Calculated properties

compound	symmetry	case	functional	remark	volume [Å^3/atom]	observed
CuRhTa2	No. 123	-	PBEsol	-	15.0	-
KLaO6Ti2	No. 12	under uniaxial strain of +2% in the [010] direction	PBEsol	-	16.8	-
AuCaGe	No. 187	-	HSE06	-	21.4	AuCaGe (Pnma): volume 20.76 Å³/atom (diffraction)
BeCd3Te4	No. 8	-	PET-OMAD-S (machine-learned potential)	-	30.9	-
CdMgTe2	No. 115	+2.4% (001) biaxial strain	SG4	-	34.1	-
AlIn4NSb4	No. 160	-	PET-MAD-S 1.6 (machine-learned potential)	-	29.8	-
BeCdSSe	No. 156	-	PBEsol	-	20.6	-
zincite (OZn)	-	-2% (10-10) biaxial strain	HSE06	-	11.7	unstrained OZn (P63mc): volume 11.90 Å³/atom (293 K, diffraction)
AuSnY	No. 186	-	r2SCAN	-	23.5	volume 22.87 Å³/atom (diffraction)
AlBa2Te4	No. 11	-	r2SCAN	-	37.5	-
BGa3P4	No. 115	+2.25% (001) biaxial strain	PBEsol	-	18.2	-
33R-SiC	R3m	-1% biaxial strain in the (11-20) plane	Tersoff (force field)	-	9.6	unstrained SiC (P3m1): volume 10.34 Å³/atom (diffraction)
BiLaY	No. 129	-	PET-MAD-S 1.6 (machine-learned potential)	-	32.2	-
Hf2N2Se	No. 194	-0.75% (0001) biaxial strain	PET-OMat-S (machine-learned potential)	-	14.9	-
GaPSSe3	No. 1	-	r2SCAN	-	25.8	-
O8SiZr3	No. 121	-	r2SCAN	-	10.7	-
As2Co2Zr	No. 139	-	HSE06	-	14.4	-
Pb4S5Sn	No. 12	-	HSE06	-	26.2	-
CsGaS2	No. 166	-	PBEsol	-	23.2	CsGaS2 (C2/c): volume 30.83 Å³/atom (diffraction)
MnO	No. 160	-	PET-OMat-S (machine-learned potential)	doubtful: it relaxed to a cell whose proportions differ from the given one's by over 8%	14.3	MnO (Fm-3m): volume 11.02 Å³/atom (diffraction)
Mo4N3	No. 65	-	r2SCAN	-	10.9	-
HfMoZr	No. 107	-	PBEsol	-	19.3	-
L12 Fe3Pt	-	-1.2% (110) biaxial strain	r2SCAN+rVV10	-	13.0	unstrained Fe3Pt (Pm-3m): volume 12.97 Å³/atom (diffraction)
AgBa2CuF2Te2	No. 115	at p = 3 GPa	r2SCAN	-	22.8	-
Co4Ge4Zr3	No. 71	-2.4% (001) biaxial strain	r2SCAN	-	14.3	-
BeMg4Se3Te2	No. 44	-	MACE-MPA-0 (machine-learned potential)	-	27.6	-
SrRu2O6	P-31m	+1.6% biaxial strain in the (10-10) plane	rVV10	-	14.1	-
H6InNaRu	No. 149	-	HSE06	-	11.2	-
MnPtO4	P-1	-	r2SCAN+rVV10	-	11.0	-
Sn4SSeTe2	R-3m	at 3 GPa	AM05	-	26.5	-
AgCMnSc2	No. 123	under uniaxial strain of +1.5% in the [001] direction	r2SCAN	-	16.4	-
S2Te	No. 166	under uniaxial strain of +2.4% in the [11-20] direction	HSE06+D3	-	25.5	-